Simulation summary

beta-NNbO, +3% axial strain in the [001] direction / PET-MAD-S 1.6 (machine-learned potential) / atomic volume: 10.9 Å3/atom [experiment: unstrained NNbO (P21/c): volume = 10.65 Å³/atom (diffraction)]
monoclinic CoNi3Si4 in Pm, monoclinic, (010) in-plane biaxial strain of -1.5% / PBEsol / cell parameter a: 5.081 Å / unit-cell edge length b: 3.307 Å / lattice parameter c: 5.554 Å / density ρ: 6.181 g/cm^3 / mean nearest-neighbour (NN) spacing: 2.254 Å / shortest Co–neighbor distance in the first coordination shell: 2.239 Å
As3InS3Se3 in R3m / PET-OMAD-S+D3(BJ) (machine-learned potential) / atomic volume: 20.5 Å3/atom
Ga5Al3S8 in P3m1 / PET-OMat-S+D3(BJ) (machine-learned potential) / formation energy: -0.80 eV/atom
monoclinic NbScSe8Sr4 in C2/m, monoclinic / PBE / cell parameter a: 16.49 Å / unit-cell edge length b: 5.104 Å / lattice parameter c: 10.22 Å / density ρ: 4.542 g/cm^3 / mean nearest-neighbour (NN) spacing: 2.735 Å / lattice angle β of the conventional cell: 107.8 deg
zinc-blende BP in F-43m, cubic, -0.5% axial strain in the [111] direction / GFN1-xTB (tight binding) / strain energy per atom: 0.332 meV per atom / uniaxial stress σ (positive in tension): -1.800 GPa
hexagonal C2Hf3 in P6_3/mmc, hexagonal / PBE / formation energy: -0.76 eV/atom
rhombohedral C3Ge5Si2 in R3m, rhombohedral / PET-OMat-S (machine-learned potential) / atomic volume: 15.4 Å3/atom
hexagonal CTa in P6_3/mmc, hexagonal / MACE-MPA-0 (machine-learned potential) / G_Hill: 67.85 GPa / VRH-averaged elastic modulus E: 188.5 GPa / C11: 348.2 GPa / C12: 307.8 GPa / C13: 158.3 GPa / C33: 622.5 GPa [experiment: CTa (Fm-3m): shear modulus = 221 GPa, Young's modulus = 537 GPa (room-temperature experiment of Brown et al. 1966)]
rhombohedral perovskite KNbO3, under 2 GPa pressure / PBEsol / cell parameter a: 5.632 Å / lattice parameter c: 6.913 Å / density ρ: 4.721 g/cm^3 / mean nearest-neighbour (NN) spacing: 2.072 Å [experiment: KNbO3 (perovskite type) at ambient pressure: density = 4.62 g/cm³ (X-ray cell volume)]
cubic Ir in Fd-3m, cubic / PBE / mean density of states in a window of roughly ±0.2 eV centred on E_F: 1.783 states/eV per atom
trigonal AlGaIn2N4 in P3m1, trigonal, P3m1 ordering, 30% unlike pairs / PBE+D3(BJ) (remark: doubtful: it includes the strain energy of another functional's geometry) / formation energy: -0.42 eV/atom
orthorhombic La2NiO4 in Fmmm, orthorhombic, (110) in-plane biaxial strain of +2.4% / PBEsol / atomic volume: 13.3 Å3/atom [experiment: unstrained La2NiO4 (Cmce): volume = 13.46 Å³/atom (diffraction)]
CaCdBiF in P4/nmm / BLYP / computed minimum direct band gap: 0.325 eV
rhombohedral Si7Sn in R3m, rhombohedral / PBEsol / computed electronic band gap: 0.00 eV
monoclinic Mo4Se7Te in Pm, monoclinic, (001) in-plane biaxial strain of +3% / PBE+D3(BJ) / first-shell Se bond distance (max.): 2.555 Å / strain component in the direction normal to (001): -1.231 %
CdHgTe2 in R3m, +3% uniaxial strain along [0001] / PBEsol / average lateral strain: -0.831 %
cubic KLaNbO6Ru in F-43m, cubic, ε = +3% along [111], all other strain components zero / PBEsol / mean nearest-neighbour (NN) spacing: 2.120 Å / shortest Nb–neighbor distance in the first coordination shell: 1.965 Å / first-shell Nb bond distance (max.): 2.001 Å
orthorhombic Cl3I3La2 in Amm2, orthorhombic, ε = +1.5% along [100], all other strain components zero / PBE+D3(BJ) / static dielectric constant: 12.2
orthorhombic HfO4Sn in Cmmm, orthorhombic, ε = -1.5% along [010], all other strain components zero / HSE06@PBE / computed minimum direct band gap: 3.987 eV
orthorhombic Nb2SSi in Imm2, orthorhombic, at the lattice parameters of Nb2GeS / PBEsol (remark: doubtful) / mean density of states in a window of roughly ±0.2 eV centred on E_F: 0.191 states/eV per atom
monoclinic MgO2Sn in P2_1/m, monoclinic, -0.5% axial strain in the [010] direction / LAK / atomic volume: 16.8 Å3/atom
monoclinic GaN6Sc5 in C2/m, monoclinic / r²SCAN / atomic volume: 11.2 Å3/atom
monoclinic InN6Sc4Y in Cm, monoclinic / PBEsol / average electron effective mass: 0.24 m_e